DFT results

Within GGA-PBEsol, Li4NCl (R-3m) (-1% biaxial strain in the (0001) plane) is found to have a cell parameter a of 3.576 Å, a lattice parameter c of 19.71 Å, a mass density of 1.763 g/cm³, a nearest-neighbor distance averaged over all atoms of 2.059 Å, a smallest first-neighbour distance of nitrogen of 1.905 Å and a longest N–X distance (X = first-shell neighbor) of 2.079 Å. In experiments on unstrained Li4NCl (R-3m), a = 3.661, c = 19.743 Å (powder X-ray diffraction).
SnMgNa2Se4 (I-4) (pressurized to 1 GPa) was studied in HSE06 hybrid DFT, where its cell parameter a equals 6.804 Å, its lattice parameter c equals 9.832 Å, its mass density equals 3.683 g/cm³ and its nearest-neighbor distance averaged over all atoms equals 2.616 Å.
Within r2SCAN meta-GGA, CoTaGe (F-43m) is found to have a cell parameter a of 5.664 Å, a mass density of 11.43 g/cm³, a nearest-neighbor distance averaged over all atoms of 2.452 Å and a Ta–neighbour distance averaged over the 4 closest atoms of 2.452 Å.
Within r2SCAN+D3(BJ), Ga3In3SSe5 (Cm) is found to have a cell parameter a of 16.79 Å, a length of lattice vector b of 3.845 Å, a lattice parameter c of 12.05 Å, a mass density of 5.086 g/cm³, a nearest-neighbor distance averaged over all atoms of 2.487 Å and a conventional unit cell angle β of 124.6 °.
Within r2SCAN meta-GGA, Sc2CoAg (P4/mmm) (at 3 GPa) is found to have a cell parameter a of 3.185 Å, a lattice parameter c of 6.800 Å, a mass density of 6.180 g/cm³, a nearest-neighbor distance averaged over all atoms of 2.767 Å, a smallest first-neighbour distance of cobalt of 2.708 Å and a longest Co–X distance (X = first-shell neighbor) of 2.708 Å.
Mo2ReNbSe8 (Pmm2) (-1.5% (010) biaxial strain) was studied in r2SCAN+rVV10, where its cell parameter a equals 3.319 Å, its length of lattice vector b equals 12.76 Å, its lattice parameter c equals 5.702 Å, its mass density equals 7.581 g/cm³, its nearest-neighbor distance averaged over all atoms equals 2.519 Å and its smallest first-neighbour distance of niobium equals 2.557 Å.
Within r2SCAN meta-GGA, Zn2Rh3Sb (P-3m1) (under uniaxial strain of +3% in the [11-20] direction) is found to have a cell parameter a of 4.337 Å, a lattice parameter c of 5.295 Å, a mass density of 10.59 g/cm³, a nearest-neighbor distance averaged over all atoms of 2.581 Å, a smallest first-neighbour distance of antimony of 2.628 Å and a longest Sb–X distance (X = first-shell neighbor) of 2.681 Å.
In4GaPAs4 (R3m) was studied in r2SCAN meta-GGA, where its cell parameter a equals 4.229 Å, its lattice parameter c equals 51.87 Å, its mass density equals 5.330 g/cm³, its nearest-neighbor distance averaged over all atoms equals 2.555 Å, its smallest first-neighbour distance of gallium equals 2.365 Å and its longest Ga–X distance (X = first-shell neighbor) equals 2.553 Å.
Within r2SCAN meta-GGA, Ag5In (P2/m) (remark: doubtful: the k-mesh, or the interpolation on it, may be too coarse) is found to have a cell parameter a of 4.166 Å, a length of lattice vector b of 4.145 Å, a lattice parameter c of 6.597 Å and a nearest-neighbor distance averaged over all atoms of 2.913 Å.
Ga5InTe3Se3 (Cm) (under uniaxial strain of +1% in the [010] direction) was studied in r2SCAN+D3(BJ), where its cell parameter a equals 17.08 Å, its length of lattice vector b equals 4.006 Å, its lattice parameter c equals 10.36 Å, its mass density equals 5.232 g/cm³, its nearest-neighbor distance averaged over all atoms equals 2.512 Å and its smallest first-neighbour distance of indium equals 2.606 Å.
Within HSE06+D3, BBr3 (P63/m) (at 2 GPa) is found to have a cell parameter a of 6.218 Å, a lattice parameter c of 6.511 Å, a mass density of 3.816 g/cm³, a nearest-neighbor distance averaged over all atoms of 1.886 Å, a smallest first-neighbour distance of boron of 1.886 Å and a longest B–X distance (X = first-shell neighbor) of 1.886 Å. Experimentally, BBr3 (BCl3 type, P63/m) at ambient pressure has a = 6.406, c = 6.864 Å (90 K). Experimentally, BBr3 (hexagonal, P63/m) at ambient pressure has a density of 3.41 g/cm³ (calculated from crystal structure).
sulfur trioxide (SO3) (P21/c) (+1.5% (001) biaxial strain) was studied in r2SCAN+D3(BJ), where its cell parameter a equals 6.189 Å, its length of lattice vector b equals 4.107 Å, its lattice parameter c equals 8.932 Å, its mass density equals 2.506 g/cm³, its nearest-neighbor distance averaged over all atoms equals 1.463 Å and its smallest first-neighbour distance of oxygen equals 1.408 Å. Experimentally, SO3 (P21/c) has a = 6.2, b = 4.06, c = 9.31 Å (X-ray diffraction, on the paper's own axes). Experimentally, unstrained SO3 (asbestos-like form, P21/c) has a density of 2.42 g/cm³.
Within r2SCAN meta-GGA, PbSi3CGe3 (Pmm2) is found to have a cell parameter a of 3.889 Å, a length of lattice vector b of 7.624 Å, a lattice parameter c of 5.485 Å, a mass density of 5.323 g/cm³ and a nearest-neighbor distance averaged over all atoms of 2.185 Å.
Al3GaN4 (P-43m) (pressurized to 10 GPa) was studied in r2SCAN meta-GGA, where its cell parameter a equals 4.337 Å, its mass density equals 4.207 g/cm³, its nearest-neighbor distance averaged over all atoms equals 1.871 Å, its smallest first-neighbour distance of nitrogen equals 1.863 Å, its longest N–X distance (X = first-shell neighbor) equals 1.923 Å and its volumetric strain equals -4.295 %.
anticotunnite lithium sulfide (-0.5% (100) biaxial strain) was studied in r2SCAN meta-GGA, where its cell parameter a equals 6.302 Å, its length of lattice vector b equals 3.783 Å, its mass density equals 1.781 g/cm³, its smallest first-neighbour distance of sulfur equals 2.391 Å, its longest S–X distance (X = first-shell neighbor) equals 2.854 Å and its out-of-plane strain ε⊥ for the (100) orientation equals 0.172 %. Experimentally, unstrained Li2S (Fm-3m) has a density of 1.66 g/cm³ (given as specific gravity).
Within r2SCAN meta-GGA, Ba4Se3Te (I4/mmm) (under uniaxial strain of -0.5% in the [110] direction) is found to have a cell parameter a of 6.759 Å, a lattice parameter c of 13.50 Å, a mass density of 4.922 g/cm³, a nearest-neighbor distance averaged over all atoms of 3.333 Å, a smallest first-neighbour distance of barium of 3.262 Å and a longest Ba–X distance (X = first-shell neighbor) of 3.487 Å.